compound	symmetry	functional	result	lab value
B2 AuCs	-	DFT (r2SCAN)	volume 39 Å³ per atom	volume = 38.60 Å³/atom (293 K, diffraction)
KAg2BS3	Pmmn	r2SCAN+rVV10	formation energy -0.6 eV per atom	-
VLaOSe2	#12	DFT (r2SCAN)	density 6.23 g/cm³; energy above competing phases 4 meV/atom; cohesive energy 5.52 eV/atom; states at Fermi level 0.08 per eV per atom	-
AlEu2SiO6	#225	DFT (r2SCAN)	density 7.48 g/cm³; cohesive energy 6.24 eV/atom; states at Fermi level 0.874 per eV per atom	-